LDA+U run on Sr3V2O8 [R-3m], vanadium-site Sn, Sn doping level: 25% finished: theoretical largest energy gap near the Fermi level = 3.421 eV; vs experiment: undoped Sr3V2O8 (R-3m): band gap = 3.45 eV (powder, 295 K, UV-visible diffuse reflectance)
GGA-PBEsol run on Hg3S2F2 [I213] finished: theoretical largest energy gap near the Fermi level = 1.941 eV, theoretical E_gap (HOMO-LUMO) = 1.941 eV
HSE run on Si8C7Ge [Amm2], C-site N (site 1 of 4), 1 out of 14 finished: theoretical largest energy gap near the Fermi level = 0.296 eV, theoretical E_gap (HOMO-LUMO) = 0.000 eV
HISS+SOC run on LiNbO3-type ZnTiO3, Zn-site Pt, 1 out of 8 finished: theoretical largest energy gap near the Fermi level = 3.090 eV, theoretical E_gap (HOMO-LUMO) = 3.090 eV; vs experiment: undoped ZnTiO3 (R-3): band gap = 3.06 eV
HSE run on SrI4 [P-1] finished: theoretical largest energy gap near the Fermi level = 2.607 eV, theoretical E_gap (HOMO-LUMO) = 2.607 eV
r²SCAN run on Mg2Zn4S5Se [Cm], neutral interstitial Cu, supercell size: 36 atoms finished: theoretical largest energy gap near the Fermi level = 2.337 eV, theoretical E_gap (HOMO-LUMO) = 0.000 eV
MS1 run on HgIn2Se2Te2 [C2], In-site Ga (site 1 of 2), 1 out of 10 finished: theoretical largest energy gap near the Fermi level = 0.708 eV, theoretical E_gap (HOMO-LUMO) = 0.708 eV
DSH run on KGdPdO3 [C2/m], neutral Pd interstitial, supercell size: 36 atoms finished: theoretical largest energy gap near the Fermi level = 2.197 eV, theoretical E_gap (HOMO-LUMO) = 2.197 eV, total magnetization of the cell = 42 μ_B, largest local magnetic moment (spin contribution) = 6.988 μ_B
HSE run on AgHS [C2/m], F substituting for S, 1 in 16 finished: theoretical largest energy gap near the Fermi level = 1.531 eV, theoretical E_gap (HOMO-LUMO) = 0.000 eV
HSE run on Cu2ZnI4 [P-42m] finished: theoretical largest energy gap near the Fermi level = 2.749 eV, theoretical E_gap (HOMO-LUMO) = 2.749 eV; vs experiment: Cu2ZnI4 (I-42m): band gap = 3.1 eV (film, optical absorption)
r²SCAN+D3(BJ)-ATM run on In2GaAl2As5 [I-4m2], Al-site Hg, 1 out of 6 finished: theoretical largest energy gap near the Fermi level = 0.864 eV, theoretical E_gap (HOMO-LUMO) = 0.000 eV
HSE run on InGa5TeSe5, neutral Ga vacancy defect (site 4 of 5) in a sheet, supercell size: 36 atoms finished: theoretical largest energy gap near the Fermi level = 1.850 eV, total magnetization of the cell = 1 μ_B, largest local magnetic moment (spin contribution) = 0.325 μ_B
DD-RSH-CAM run on SnGeO2 [P4/nmm], Sn-site Al, 1 out of 8 finished: theoretical largest energy gap near the Fermi level = 0.575 eV, theoretical E_gap (HOMO-LUMO) = 0.519 eV, total magnetization of the cell = 1 μ_B, largest local magnetic moment (spin contribution) = 0.081 μ_B
HSE run on InGaAl3N5 [Cm], O substituting for N (next to 2 Al, 1 Ga and 1 In), 1 in 15 finished: theoretical largest energy gap near the Fermi level = 2.407 eV, theoretical E_gap (HOMO-LUMO) = 0.000 eV
HSE run on K4H3F [Pm-3m], S substituting for F, 1 in 4 (remark: doubtful: the run may have ended in a false, metastable or unconverged electronic or spin state) finished: theoretical largest energy gap near the Fermi level = 4.145 eV, theoretical E_gap (HOMO-LUMO) = 0.000 eV, largest local magnetic moment (spin contribution) = 0.383 μ_B
HSE run on Na4FeO3 [Cc] finished: theoretical largest energy gap near the Fermi level = 1.811 eV, theoretical E_gap (HOMO-LUMO) = 1.811 eV, largest local magnetic moment (spin contribution) = 3.568 μ_B
HSE run on Cs4Fe2O5 [C2/c] (remark: not the ground state) finished: theoretical largest energy gap near the Fermi level = 2.852 eV, theoretical E_gap (HOMO-LUMO) = 2.852 eV, largest local magnetic moment (spin contribution) = 3.862 μ_B
DD-r²SCANH run on Sr4PbO5 [I4], neutral interstitial Cu, supercell size: 30 atoms (remark: doubtful) finished: theoretical largest energy gap near the Fermi level = 1.985 eV
DD-RSH-CAM run on Li3VOF5 [P1], vanadium-site Fe, 1 out of 4 (remark: doubtful) finished: theoretical largest energy gap near the Fermi level = 7.572 eV
HSE run on MgGeP2 [I-42d] finished: theoretical largest energy gap near the Fermi level = 2.124 eV, theoretical E_gap (HOMO-LUMO) = 2.124 eV; vs experiment: MgGeP2 (sphalerite, F-43m): band gap = 2.0 eV
HISS run on In3Al2P5 [Cm], neutral Al-on-In antisite (site 2 of 3), supercell size: 30 atoms finished: theoretical largest energy gap near the Fermi level = 2.531 eV, theoretical E_gap (HOMO-LUMO) = 2.531 eV; vs experiment: In3Al2P5 (alloy, P63mc): band gap = 2.23 eV (nanostructure, 300 K, photoluminescence)
HSE03 run on HfZr3O8 [C222], Zr-site Sc (site 1 of 2), 1 out of 12 finished: theoretical largest energy gap near the Fermi level = 4.040 eV, theoretical E_gap (HOMO-LUMO) = 1.246 eV, total magnetization of the cell = 1 μ_B, largest local magnetic moment (spin contribution) = 0.446 μ_B
HSE run on SrB4O7 [Pmn2_1], O-site F (site 3 of 4), 1 out of 28 finished: theoretical largest energy gap near the Fermi level = 5.015 eV, theoretical E_gap (HOMO-LUMO) = 3.041 eV, total magnetization of the cell = 1 μ_B, largest local magnetic moment (spin contribution) = 0.217 μ_B; vs experiment: undoped SrB4O7 (orthorhombic Pmn21): optical gap = 10.33 eV (optical absorption edge)
GW (G0W0@r²SCAN) run on Ca3MnNiO6 [R-3c], neutral Mn-on-Ni antisite, supercell size: 44 atoms (remark: not the ground state) finished: theoretical largest energy gap near the Fermi level = 3.402 eV, theoretical E_gap (HOMO-LUMO) = 3.402 eV
HISS+SOC run on Cd7S4Se2Te [R3m] finished: theoretical largest energy gap near the Fermi level = 0.639 eV, theoretical E_gap (HOMO-LUMO) = 0.639 eV
HSE run on K2PdO2 [Cmc2_1], K-site Sr (18-fold site), 1 out of 12 finished: theoretical largest energy gap near the Fermi level = 1.562 eV, theoretical E_gap (HOMO-LUMO) = 0.934 eV, total magnetization of the cell = 1 μ_B, largest local magnetic moment (spin contribution) = 0.388 μ_B
MS-PBEl run on LuCuO2 [P63/mmc], Sr substituting for Lu, 1 in 8 finished: theoretical largest energy gap near the Fermi level = 2.395 eV, theoretical E_gap (HOMO-LUMO) = 0.000 eV
HSEsol run on Ge2As2Te5 [P-3m1], Ge-site Sn, 1 out of 8 finished: theoretical largest energy gap near the Fermi level = 0.465 eV, theoretical E_gap (HOMO-LUMO) = 0.465 eV
GGA-PBEsol run on Ag2PbMnCl6 [R-3], neutral Cl vacancy defect, supercell size: 30 atoms finished: theoretical largest energy gap near the Fermi level = 0.622 eV, theoretical E_gap (HOMO-LUMO) = 0.337 eV
HSE run on In7P3As4 [Imm2] finished: theoretical largest energy gap near the Fermi level = 0.757 eV, theoretical E_gap (HOMO-LUMO) = 0.757 eV
HSE run on BaCrO4 [I41/amd], Cs substituting for Ba, 1 in 6 (remark: doubtful) finished: theoretical largest energy gap near the Fermi level = 3.270 eV, total magnetization of the cell = 1 μ_B, largest local magnetic moment (spin contribution) = 0.200 μ_B; vs experiment: undoped BaCrO4 (Pnma): band gap = 2.6 eV
GW (G0W0@r²SCAN) run on ScAl2N3 [P3m1], neutral Sc vacancy defect (site 2 of 2), supercell size: 48 atoms finished: theoretical largest energy gap near the Fermi level = 1.784 eV, theoretical E_gap (HOMO-LUMO) = 1.097 eV